Within DFT (PBE), NbWSe4 (Cmmm) (remark: doubtful: it includes the strain energy of another functional's geometry) is found to have a formation energy from the elements of -0.34 eV atom⁻¹.

Within DFT (PBEsol), digallium trisulfide (Ga2S3) (R-3c) is found to have a formation energy from the elements of -0.57 eV atom⁻¹. In the lab, Ga2S3 (Cc) shows a formation enthalpy of -516 kJ/mol (298 K, thermochemical tables).